Task: estimate the Meep, on r2SCAN result for LaZrIr (space group P4/nmm).
Answer: polarization extinction ratio (PER) of the wire grid at 365 nm 30.1 dB and transmittance of the wire-grid polariser at a wavelength of 365 nm 65 %

Task: estimate the r2SCAN+U result for ZnCrF5 (space group C2/c, No. 15).
Answer: incompressibility 64 GPa

Task: estimate the linear response in r2SCAN result for Sc3ZrN3 (space group I-43m, No. 217).
Answer: dimensionless e-ph coupling constant 0.28

Task: estimate the HSE06 result for BaCu2GeS4 (space group P3121, No. 152).
Answer: calculated band gap 2.47 eV
In the lab, it shows a band gap of 2.47 eV (powder).

Task: estimate the r²SCAN result for Ti6PdIn (space group Pm-3, No. 200).
Answer: volume per atom 17.0 Å3/atom

Q: What does a learned potential, harmonic, on a structure that the potential relaxed and DFT didn't give for CuGe2As3 (space group Cc, No. 9)?
A: The wavenumber of the lowest-lying q = 0 optical phonon computed with an ML potential (negative for an unstable mode) is 55 cm^-1, the ML-potential frequency of the top Gamma-point phonon excluding the LO shift is 292 cm^-1, the lowest cell-doubling zone-boundary phonon frequency (MLIP, imaginary modes shown as negative) is 46 cm^-1, the frequency of the most unstable phonon mode with a machine-learned interatomic potential (negative, or 0 if all modes are stable) is 0 cm^-1, the maximum phonon frequency (machine-learning potential) is 296 cm^-1 and the average phonon frequency from a machine-learning interatomic potential is 181 cm^-1.

Q: What does r²SCAN give for Ca2AuIn (space group P4/mmm)?
A: The shear modulus μ is 23 GPa and the E is 60 GPa.

Q: What does AMSET without the carriers' screening of phonons (r2SCAN's bands fitted to HSE06's, with spin-orbit coupling) give for Cd2PI (space group I-42d)?
A: The ratio of POP to total scattering rate for electrons in the pristine crystal at T = 900 K is 97 %, the n-type power factor anisotropy at 900 K (AMSET, best-axis peak over worst-axis value at the same doping) is 1.2, the maximum n-type power factor along the best axis at 900 K (AMSET) is 3.0 μW/(cm K²), the AMSET n-type conductivity at 900 K for n = 10¹⁹ cm⁻³ is 53 S/cm and the μn from AMSET at 900 K and 10¹⁹ electrons/cm³ is 33 cm² V⁻¹ s⁻¹.

Q: What does strained cells' stresses (r2SCAN+rVV10) give for Y3ScO6 (space group R-3, No. 148)?
A: The P-wave modulus (AMSET input) is 250 GPa.

Task: estimate the r2SCAN0 result for Li3Ca2SbO6 (space group C2/m, No. 12).
Answer: E_form -2.40 eV per atom

Task: estimate the r²SCAN result for SmInS3 (space group Pmc21, No. 26).
Answer: theoretical density 5.14 g/cm3 and decomposition energy ΔEd (compound minus competing phases) 19 meV atom⁻¹
When SmInS3 (orthorhombic, Pbam) is measured, the density is 5.04 g/cm³ (X-ray density).

Q: What does phonons alone in r2SCAN, at 300 K give for Ni4Si (space group I4/m, No. 87)?
A: The r2SCAN electron mean free path at room temperature, including any spin-orbit correction is 8.7 nm and the phonon contribution to the electrical resistivity at room temperature at the r2SCAN level, with any spin-orbit coupling (SOC) correction included is 10.28 μΩ·cm.

Task: estimate the HSE06 result for TlGe3SbTe5 (space group R3m).
Answer: calculated band gap 0.58 eV

Task: estimate the Boltzmann equation in r2SCAN+U result for Li3Ni5O10 (space group P1, No. 1) (remark: without scattering by spins).
Answer: lattice thermal conductivity anisotropy κ_max/κ_min at room temperature (r2SCAN+U, BTE) 5.00, lowest directional κL at room temperature (r2SCAN+U, phonon BTE) 2.71 W m-1 K-1 and r2SCAN+U direction-averaged lattice thermal conductivity κL at room temperature 9.54 W m-1 K-1

Task: estimate the LDA result for NiMnFeO4 (space group Imma, No. 74).
Answer: TDDFT reflectance at 58.4 nm 9 %, TDDFT reflectance at 30.4 nm 1.85 %, TDDFT absorption depth at 58.4 nm 8.3 nm and TDDFT absorption depth at 30.4 nm 12.1 nm

Q: What does r2SCAN+U give for FePO4 (011) (space group Imma, No. 74)?
A: The ionization potential is 8.19 eV.

Q: What does HSE06, with r2SCAN's spin-orbit correction give for CsNbCl6 (space group C2/c, No. 15) (wavelength: 330, thickness: 2000, diameter: 50, bias: 3, gap: HSE06, bands: semilocal)?
A: The calculated absorber energy bandgap (Eg) in the photodiode is 3.38 eV.

Q: What does r2SCAN+rVV10 give for HfZn3 (space group P63/mmc, No. 194)?
A: The hyperbolic window width ΔE is 0.00 eV, the chroma is 3, the L* value is 79, the red–green coordinate a* is 0.00, the CIELAB b* is 3 and the smallest eigenvalue of the plasma frequency tensor is 4.42 eV.

Q: What does r²SCAN give for La2Sc2O (space group P-3m1)?
A: The shear modulus μ is 19 GPa and the E is 49 GPa.

Q: What does r²SCAN give for the (2-1-12) face of murchisite (Cr5S6) (space group P-31c, No. 163)?
A: The surface energy γ is 0.75 J/m^2.

Task: estimate the r²SCAN result for FeGa (112) (space group P4/mmm, No. 123).
Answer: surface energy γ 1.40 J/m^2

Task: estimate the perturbation theory (r2SCAN) result for Mg2VN3 (space group Cmc21, No. 36).
Answer: ion-clamped dielectric constant passed to AMSET 5.7

Task: estimate the r2SCAN+rVV10 result for Y4Al4O11 (space group P1, No. 1).
Answer: E_form -3.52 eV per atom

Task: estimate the r²SCAN result for BaSb2O6 (space group P-31m, No. 162).
Answer: magnetic moment per atom 0.00 Bohr magnetons per atom